Simulation summary

Task: estimate the PET-OMat-S (machine-learned potential) result for CeAl2Ge2 (P-3m1).
Answer: cell volume per atom 22 Å³ per atom

Task: estimate the r²SCAN+rVV10 result for HfZrSSe3 (P3m1).
Answer: theoretical largest spacing between adjacent energy levels near the Fermi level 0.626 eV and theoretical E_gap (HOMO-LUMO) 0.626 eV

Task: estimate the DFT (PBEsol) result for the (100) surface of CrB (Cmcm) (7.2 Å film).
Answer: mean nearest-neighbour (NN) spacing 1.934 Å, separation of the film's two opposite outermost atomic planes 5.762 Å and separation of the closest pair of atoms 1.724 Å

Task: estimate the SevenNet-l3i5 (machine-learned potential) result for the Ta3Nb4 (110) surface (I4/mmm) (11.6 Å thick film).
Answer: γ_surf 1.9 J/m²

Q: What does DFT (PBEsol) give for Cr3CoB2 (Fmm2)?
A: The a-axis lattice constant is 4.172 Å, the cell length b is 7.079 Å, the unit-cell edge length c is 7.209 Å, the density ρ is 7.380 g/cm^3, the mean nearest-neighbour (NN) spacing is 2.134 Å and the avg. distance from Co to its 15 NNs is 2.474 Å.

Task: estimate the HSE12s result for the WRu5 (10-10) surface (P-62m) (8.2 Å thick film).
Answer: E_vac − E_F 4.3 eV

Q: What does DD-RSH-CAM give for neutral antisite Ge on the Cd sublattice in Cd2GeSe4 (I-42m) (supercell of 35 atoms)?
A: The theoretical largest spacing between adjacent energy levels near the Fermi level is 1.891 eV and the theoretical E_gap (HOMO-LUMO) is 1.891 eV.

Task: estimate the hybrid DFT (HSE06) result for the Co3Cu (11-20) surface (R-3m) (7.4 Å thick film).
Answer: theoretical electronic band gap 0.0 eV

Task: estimate the DFT (r2SCAN) result for the Y6Bi3TeSe2 (010) surface (C2/m) (6.4 Å thick film).
Answer: mean density of states in a window of roughly ±0.2 eV centred on E_F 0.393 states/eV per atom

Q: What does DFT (r2SCAN) give for a neutral As vacancy defect in Ba4AsSe2 (P2_1/m) (supercell of 28 atoms)?
A: The mean density of states in a window of roughly ±0.4 eV centred on E_F is 0.684 states/eV per atom.

Q: What does DFT (LDA) give for the (110) surface of VSnO4 (I41md) (6.9 Å film) (remark: doubtful)?
A: The E_vac − E_F is 5.7 eV.

Task: estimate the DFT (LDA) result for the (10-10) surface of Y6AlTe2 (P-62m) (7.1 Å film) (remark: doubtful: it includes the strain energy of another functional's geometry).
Answer: γ_surf 0.9 J/m²

Q: What does hybrid DFT (HSE06) give for Na at the Zn position in LN-type ZnTiO3 (1/8 substitution) (remark: doubtful: it includes the strain energy of another functional's geometry)?
A: The substitutional energy is 2.3 eV.

Q: What does HISS give for a neutral Al vacancy defect (site 3 of 3) in NbRu5NiAl5 (I-4m2) (supercell of 24 atoms)?
A: The mean density of states in a window of roughly ±0.4 eV centred on E_F is 0.352 states/eV per atom.

Task: estimate the hybrid DFT (HSE06) result for the CdHg2Te3 (100) surface (I-4m2) (6.9 Å thick film).
Answer: electron affinity (EA) 3.8 eV

Task: estimate the DFT (PBEsol) result for Mn at the Rh position in Rh3Bi2S2 (R-3m) (1/12 substitution) (remark: doubtful).
Answer: total spin magnetic moment of the cell 3.533 μ_B

Task: estimate the optB86b-vdW result for a freestanding sheet of V2MnBr6 (C2/m) (2-layer-thick film) (remark: not the ground state).
Answer: magnetic moment per atom 1.2 Bohr magnetons per atom

Q: What does DFT (PBEsol) give for a neutral Cu vacancy defect (4-fold site) in La2Cu3Ga4Ge (P-4m2) (supercell of 40 atoms)?
A: The mean density of states in a window of roughly ±0.4 eV centred on E_F is 0.419 states/eV per atom.

Task: estimate the DFT (PBEsol) result for B at the Si position (site 2 of 3) in TaSi3C4 (P3m1) (1/12 substitution).
Answer: a-axis lattice constant 3.130 Å, unit-cell edge length c 10.43 Å, doped-site bond distance d_avg, averaged over the 4 nearest neighbours 1.747 Å and change in average atomic volume -2.232 %

Task: estimate the DFT (r2SCAN) result for a (11-20)-oriented film of Ni2Ga2Al (slab thickness of about 8 Å, surface indexed in the ordered cell).
Answer: E_vac − E_F 4.8 eV

Task: estimate the BEEF-vdW result for the LaRh2NiGa4 (10-10) surface (R-3m) (3.6 Å thick film).
Answer: mean density of states in a window of roughly ±0.2 eV centred on E_F 0.464 states/eV per atom

Q: What does optB88-vdW give for the TiNbMo (11-20) surface (P3m1) (4.5 Å thick film)?
A: The E_vac − E_F is 4.1 eV.

Q: What does HSE06+D3 give for GaS (R-3m)?
A: The theoretical largest spacing between adjacent energy levels near the Fermi level is 2.586 eV and the theoretical E_gap (HOMO-LUMO) is 2.586 eV.
Experiment gives GaS (3-layer polytype, R-3m) a band gap of 2.55 eV (film, room-temperature photoluminescence).

Task: estimate the hybrid DFT (HSE06) result for the YMn2Si2 (100) surface (I4/mmm) (3.8 Å thick film).
Answer: theoretical electronic band gap 0.0 eV

Q: What does GFN1-xTB (tight binding) give for ordered AlP0.5As0.5 (R-3m)?
A: The isotropic shear modulus μ (Hill approximation) is 37.55 GPa, the modulus of elasticity (Hill average) is 98.60 GPa, the C11 is 134.6 GPa, the C12 is 59.19 GPa, the C13 is 70.08 GPa and the C33 is 122.8 GPa.

Task: estimate the DFT (PBEsol) result for the (110) surface of TaAu2Cu (P4/mmm) (4.1 Å film).
Answer: mean density of states in a window of roughly ±0.2 eV centred on E_F 0.814 states/eV per atom

Task: estimate the rev-vdW-DF2 result for the MgRh4Ge6 (001) surface (I-42m) (13.6 Å thick film) (remark: doubtful: it includes the strain energy of another functional's geometry).
Answer: γ_surf 1.4 J/m²

Q: What does DFT (PBEsol) give for Mg6Se4TeS (Cm)?
A: The compression modulus is 47 GPa.

Task: estimate the DFT (r2SCAN) result for the V4Mo (0001) surface (R-3m) (8.7 Å thick film).
Answer: E_vac − E_F 3.7 eV

Q: What does DFT (PBEsol) give for a (101)-oriented film of AuCu8 (film thickness ~10 Å, {311}-oriented with respect to the parent cubic axes)?
A: The E_vac − E_F is 4.6 eV.

Task: estimate the DFT (r2SCAN) result for Pb3SnSe3Te (P4mm).
Answer: a-axis lattice constant 4.398 Å, unit-cell edge length c 12.64 Å, density ρ 7.503 g/cm^3, mean nearest-neighbour (NN) spacing 2.950 Å and separation of the closest pair of atoms 2.814 Å

Task: estimate the rev-vdW-DF2 result for a neutral Mo interstitial in NbMo3S7Se (Pm) (supercell of 24 atoms) (remark: doubtful: the cells may differ in a second way, such as a distortion that only some of them made, so their differences needn't come from the stated change).
Answer: mean density of states in a window of roughly ±0.4 eV centred on E_F 0.247 states/eV per atom